Simulation summary

* NbSi3C4 (#156), Nb-site vanadium, substituted fraction x = 1/4: DFT-LDA (remark: doubtful: it includes the strain energy of another functional's geometry) substitution energy -0.32 eV
* ordered Cd0.5Zn0.5O (#156), (11-20) surface, thickness t = 10.1 Å: GGA-PBEsol ionization energy 5.78 eV
* red copper oxide (#224): WC calculated largest eigenvalue gap in the neighborhood of the Fermi level 0.532 eV, calculated HOMO-LUMO energy gap ΔEHL 0.532 eV [lab value: band gap 2.16 eV]
* InAlPAs (#160): HSE06@PBE calculated band-gap energy 1.52 eV
* rutile germanium(IV) oxide, Sb(Ge), substituted fraction x = 1/8: r²SCAN calculated largest eigenvalue gap in the neighborhood of the Fermi level 1.534 eV, calculated HOMO-LUMO energy gap ΔEHL 0.000 eV [lab value: undoped GeO2 (rutile, P42/mnm): band gap 4.6 eV (single crystal, spectroscopic ellipsometry)]
* ordered W0.25Mo0.75 (#166), (0001) surface, thickness t = 3.7 Å: DFT-LDA DOS within ~0.2 eV of EF 1.416 states/eV per atom
* Fe2PAsSe6 (#8), sheet, number of layers: 1: optB88-vdW (remark: doubtful) ionization energy 5.34 eV
* CaZn2Sb2 (#164), (11-20) surface, thickness t = 8.7 Å: GGA-PBE ionization energy 3.93 eV